Computed values

[SevenNet-0+D3(BJ) (machine-learned potential)] rock-salt strontium oxide in Fm-3m: volume per atom = 17.2 Å³/atom; vs observed: volume = 17.18 Å³/atom (diffraction)
[HSE06@PBE] rhombohedral Sn2ZnMgO6 in R3, +2.4% biaxial strain in the (0001) plane: calculated direct band gap = 3.561 eV
[GGA-PBE] hexagonal palladium(II) selenide in P6_3/mmc: calculated band gap Eg = 0.00 eV; vs observed: PdSe (B34, P42/m): band gap = 0.2 eV (polycrystal, thermal gap, n-type)
[PBE+D3(BJ)] ReWS4 in P-3m1, on the lattice of TaWS4: mean nearest-neighbour (NN) spacing = 2.408 angstrom, average distance from the Re site to its 6 nearest neighbors = 2.394 angstrom
[HSE] ordered Cd0.5Mg0.5Cl2, 2D sheet: calculated band gap Eg = 5.62 eV
[PBE+D3(BJ)] gamma-HAlO2 in Cmc2_1, +0.8% biaxial strain in the (010) plane: average electron effective mass = 0.42 m0
[GGA-PBE] zinc-blende gallium arsenide: D_calc = 5.061 g/cm3, mean nearest-neighbour (NN) spacing = 2.489 angstrom, lattice constant a = 5.747 angstrom, average distance from the As site to its 4 nearest neighbors = 2.489 angstrom; vs observed: density = 5.32 g/cm³ (cubic, 298 K), a = 5.653 Å (cubic zinc blende, XRD peak at bulk reference position)
[rVV10] orthorhombic GeS in Pnma: VRH shear modulus G = 19.57 GPa, VRH-averaged elastic modulus E = 48.59 GPa, ν (Hill average) = 0.241